According to PET-OMAD-S (machine-learned potential), HgNa2O2 (I4/mmm) (at 5 GPa) has a volume of 14 Å³ per atom. In the lab, HgNa2O2 (I4/mmm) at ambient pressure shows a volume of 15.49 Å³/atom (diffraction). According to DFT-PBEsol, Pd5Sr (P6/mmm) has a N(E) within ~0.2 eV of EF of 0.896 states/eV per atom, a ħω_p (directional average) of 4.732 eV, an intraband plasma energy for polarisation parallel to the basal plane of 4.337 eV, a Drude plasma energy ħω_p along the c axis of 5.436 eV, a ⟨ρλ⟩ (orientational average) of 9.769 10⁻¹⁶ Ω m² and a basal-plane ρλ of 12.21 10⁻¹⁶ Ω m². According to WC, Ru has a N(E) within ~0.2 eV of EF of 0.766 states/eV per atom and a mean magnitude of the group velocity on the Fermi surface of 7.013 10⁵ m/s. At the RPBE+D3 level, In2GaP3 (P-3m1) shows a volume of 20 Å³ per atom. At the PET-OMat-S+D3(BJ) (machine-learned potential) level, zinc-blende OZn shows a volume of 12 Å³ per atom. When OZn (P63mc) is measured, the volume is 11.90 Å³/atom (298 K, diffraction). According to DFT-r2SCAN, CInNb2 MAX phase has a N(E) within ~0.2 eV of EF of 0.428 states/eV per atom. According to DFT-r2SCAN, GaN2Y (P-4m2) has a direction-averaged hole mass mh (harmonic mean) of 1.414 m_0. At the DFT-PBEsol level, K4H3Br (Pm-3m) shows an average high-frequency dielectric constant of 2.756, a long-wavelength refractive index n∞ averaged over polarisation directions of 1.660 and a signed birefringence (nε − nω) of 0.000.